DFT results

crystal; space group; case; functional; remark; result; experiment
TlLuLa2; P4/mmm, No. 123; -; DFT (r2SCAN); -; ΔEf -0.25 eV per atom; -
CaPb2Br6; P-62m; -; r2SCAN+rVV10; without LO-TO splitting; highest optical phonon frequency at Γ 176 cm⁻¹; -
PbTl2GeI6; R3, No. 146; -; hybrid DFT (HSE06); -; computed bandgap energy 2.01 eV; -
Tc2Zr; Fd-3m, No. 227; -; a calculation of the electrons' pair interaction (RPA screening on LDA's bands, with Morel-Anderson retardation); -; Coulomb pseudopotential μ* for a phonon energy of 25 meV 0.13; -
AlO(OH); Pmn21; -; hybrid DFT (HSE06); -; static dielectric constant ε0 9.2; -
Cu3Zr3Sb4; I-43d, No. 220; -; DFT (r2SCAN); -; ΔEf -0.31 eV per atom; -
PNS2; P1, No. 1; -; r2SCAN+rVV10; -; computed bandgap energy 2.12 eV; -
Ir3UB2; P6/mmm, No. 191; -; r2SCAN+rVV10; -; "maximum plasma frequency 5.75 eV; ωp,max/ωp,mid 2.0"; -
layered perovskite ZnK2F4; -; -; HSE06, on the structure from r2SCAN, of the electrons alone, at long wavelengths; -; "HSE06 birefringence 0.005; n (HSE06) 1.426"; -
InMg2Li2; R3m, No. 160; wavelength: 300, thickness: 10; DFT (PBEsol); -; "smallest eigenvalue of the plasma frequency tensor 4.91 eV; middle principal plasma frequency normalised by the highest 1; reflectance (300 nm) 80 %; Q_LSP (−ε′/ε″) at 300 nm 2.82; perceptual lightness L* 90; a* -2"; -
Y2Se3Br; C2/m; -; rev-vdW-DF2; -; mean atomic volume 28.3 Å³ per atom; -
ThYLa6; P4/mmm, No. 123; -; DFT (r2SCAN); -; "ρ 6.67 g/cm³; cohesive energy (E_coh) 4.18 eV per atom"; -
PdK2F4; C2/m, No. 12; -; DFT (r2SCAN); without LO-TO splitting; highest optical phonon frequency at Γ 512 cm⁻¹; -
Th2SrN2F4; I4/mmm, No. 139; temperature: 300; r2SCAN+rVV10; -; "highest principal lattice thermal conductivity (LTC) at room temperature from an r2SCAN phonon BTE calculation 9.85 W/mK; lowest directional κL at room temperature (r2SCAN, phonon BTE) 3.16 W/mK; κL anisotropy (max/min) at room temperature from the r²SCAN phonon BTE 3.12; isotope-pure κph at room temperature, averaged over directions (BTE, r2SCAN) 7.63 W/mK; mean relative phonon linewidth at room temperature (BTE, r2SCAN) 2.4 %; relative coherence contribution to the lattice thermal conductivity at room temperature (BTE, r2SCAN) 4 %"; -
Cd4BaAs3; R-3m, No. 166; -; DFT (r2SCAN); -; net spin moment 0.00 μB per atom; -
CuBa; P6_3/mmc, No. 194; compare: mixture; DFT (LDA); -; "volume V calculated within the local density approximation (LDA) 31.69 Å³ per atom; formation energy in the local density approximation -0.033 eV per atom"; -
Pt2Pd4TiHf; I4/mmm, No. 139; -; DFT (r2SCAN); -; mean atomic volume 15.4 Å³ per atom; -
β-Mg2P2O7; -; -; hybrid DFT (HSE06); -; mean atomic volume 10.7 Å³ per atom; volume = 10.69 Å³/atom (diffraction)
Cs2BiCuBr6; Fm-3m; -; DFT (r2SCAN); -; mean atomic volume 33.8 Å³ per atom; -
Be2K3F7; P2_12_12, No. 18; ISPIN = 1; r2SCAN+rVV10; -; computed smallest direct gap 7.61 eV; -
RbZnAlP2; P3m1; temperature: 300; DFT (r2SCAN); -; "highest principal lattice thermal conductivity (LTC) at room temperature from an r2SCAN phonon BTE calculation 7.06 W/mK; lattice thermal conductivity along the least conductive direction at room temperature (r2SCAN) 2.12 W/mK; ratio of the largest to the smallest principal lattice thermal conductivity at room temperature calculated with r2SCAN 3.3; isotope-pure κph at room temperature, averaged over directions (BTE, r2SCAN) 5.49 W/mK; r2SCAN average phonon linewidth-to-frequency ratio at room temperature 1.7 %; four-phonon scattering fraction for heat-carrying modes at room temperature from the Boltzmann transport equation with r2SCAN 11 %"; -
AuPH2; I-42d, No. 122; -; an optimally tuned hybrid (PBE-based); -; "SR exact-exchange weight from optimal tuning 33.6 %; spread of the Wannier function used for tuning 3.60 Å²"; -
Pb4TlK3O6; R3, No. 146; -; DFT (r2SCAN); -; computed smallest direct gap 2.17 eV; -
Ga4Mg3Se4S5; P-3m1, No. 164; -; r2SCAN+rVV10; or more; effective hole mass mh* along the direction of largest mass 50 mₑ; -